{"compound": "rhombohedral HfNbCN", "space_group": "R3m, #160", "system": "S_N, 1/7 substitution", "method": "r2SCAN meta-GGA", "N(E) within ~0.4 eV of EF [states/eV per atom]": 0.315}
{"compound": "rhombohedral GaAlO3(0001)", "space_group": "R-3, #148", "system": "17.7 Å thick", "method": "HSE06@PBE", "calculated bandgap energy [eV]": 5.60, "measured": "GaAlO3 (alloy, R-3c): band gap = 6.45 eV (film, XPS energy-loss onset)"}
{"compound": "monoclinic ordered Sn0.5Ge0.5O2", "space_group": "P2_1/c, #14", "method": "DFT (PBEsol)", "remark": "doubtful: it includes the strain energy of another functional's geometry", "formation enthalpy [eV atom⁻¹]": -1.58}
{"compound": "hexagonal Pt2CdSn(11-20)", "space_group": "P-6m2, #187", "system": "6.2 Å thick", "method": "DFT-LDA", "workfunction [eV]": 4.77}
{"compound": "Hf2ZrTi4N7", "space_group": "I4mm", "method": "r2SCAN meta-GGA", "remark": "doubtful: it includes the strain energy of another functional's geometry", "formation enthalpy [eV atom⁻¹]": -1.94}
{"compound": "ilmenite-type MnTiO3", "system": "neutral Ti_Mn, 40-atom supercell", "method": "DFT (PBEsol)", "average outward breathing displacement of the defect's nearest neighbours [Å]": -0.078, "maximum host-atom displacement [Å]": 0.094}
{"compound": "monoclinic Cd2ZnTe3", "space_group": "Pm, #6", "method": "DFT (PBEsol)", "volume per atom [Å^3/atom]": 32.1}
{"compound": "HfS2", "system": "Br_S in a sheet, 1/24 substitution", "method": "DFT (PBE)", "remark": "doubtful", "substitutional energy [eV]": 0.32}
{"compound": "Hf3Zr2N5", "space_group": "R-3m", "system": "neutral N vacancy (next to 6 Hf), 30-atom cell, from the pure elements", "method": "DFT (PBE)", "remark": "doubtful", "defect formation enthalpy ΔHf [eV]": 3.26}
{"compound": "triclinic Sc2Sb4Se6Te3", "space_group": "P1, #1", "system": "neutral v_Se (site 5 of 6), 30-atom supercell", "method": "HSEsol", "calculated maximum bandgap in the neighbourhood of the Fermi energy [eV]": 0.349, "calculated energy gap between occupied and unoccupied states [eV]": 0.349}
{"compound": "hexagonal NbWSe2Te2", "space_group": "P-6m2, #187", "system": "Sb_Te, dopant: Sb, 25%", "method": "PBE+rVV10L", "N(E) within ~0.4 eV of EF [states/eV per atom]": 0.412}
{"compound": "BiSbTe3", "system": "In_Bi in a sheet, 1/4 substitution", "method": "PBE+D3", "calculated energy gap between occupied and unoccupied states [eV]": 0.537}
{"compound": "erniggliite (Tl2As2SnS6)", "system": "Pb_As, 1/6 substitution", "method": "HSE06 hybrid DFT", "calculated maximum bandgap in the neighbourhood of the Fermi energy [eV]": 1.468, "calculated energy gap between occupied and unoccupied states [eV]": 0.135, "total magnetization of the cell [μB]": 1, "largest single-site spin moment (m_max) [μB]": 0.114, "measured": "undoped Tl2As2SnS6 (P-3): band gap = 1.68 eV (powder, diffuse reflectance)"}
{"compound": "ZnS", "space_group": "P3m1", "system": "Cl substituting for S (site 8 of 8), 12.5% Cl", "method": "LDA+U", "calculated maximum bandgap in the neighbourhood of the Fermi energy [eV]": 0.771, "calculated energy gap between occupied and unoccupied states [eV]": 0.000, "measured": "undoped ZnS (phase not stated): band gap = 3.6 eV (300 K)"}
{"compound": "FeSi-type PtAl(001)", "system": "7.4 Å thick", "method": "DFT (PBE)", "N(E) within ~0.2 eV of EF [states/eV per atom]": 0.354}
{"compound": "cinnabar-type HgTe(10-10)", "system": "9.1 Å thick", "method": "DFT (PBEsol)", "mean NN distance [Å]": 2.770, "separation of the film's two opposite outermost atomic planes [Å]": 9.357, "minimum interatomic distance [Å]": 2.691}
{"compound": "Na2TaNbO6", "space_group": "P4/m", "method": "DFT (PBEsol)", "volume per atom [Å^3/atom]": 11.9}
{"compound": "monoclinic ordered Sn0.5Ge0.5S0.5Se0.5", "space_group": "P2_1/m, #11", "system": "sheet, 1-layer-thick film", "method": "HSE06@PBE", "ionization potential [eV]": 5.03}
{"compound": "Na6AsPS8", "space_group": "P-4", "system": "neutral Na vacancy (site 3 of 4), 32-atom cell, from the pure elements", "method": "DFT-LDA", "remark": "doubtful: it includes the strain energy of another functional's geometry", "defect formation enthalpy ΔHf [eV]": 3.03}
{"compound": "rhombohedral Ti2CN(11-20)", "space_group": "R-3m, #166", "system": "9.0 Å thick", "method": "DFT-LDA", "remark": "doubtful: it includes the strain energy of another functional's geometry", "surface energy per unit area [J m⁻²]": 3.85}
{"compound": "monoclinic AgAl6", "space_group": "C2/m, #12", "system": "neutral v_Ag, 28-atom supercell", "method": "DFT (PBE)", "N(E) within ~0.4 eV of EF [states/eV per atom]": 0.414}
{"compound": "monoclinic ordered SnS1.25Se0.75", "space_group": "Pm, #6", "system": "Nb_Sn (site 1 of 4), dopant: Nb, 12.5%", "method": "vdW-DF2", "remark": "doubtful: the moment doesn't fit the electron count, so bands are partly filled on this k-mesh", "total magnetization of the cell [μB]": 0.555, "largest single-site spin moment (m_max) [μB]": 0.234}
{"compound": "orthorhombic PtNiGeSi(010)", "space_group": "Pmc2_1, #26", "system": "5.9 Å thick", "method": "DFT (PBE)", "workfunction [eV]": 4.50}
{"compound": "trigonal Cd2HgSeTe2(11-20)", "space_group": "P3m1, #156", "system": "9.0 Å thick", "method": "HSE06 hybrid DFT", "calculated bandgap energy [eV]": 1.81}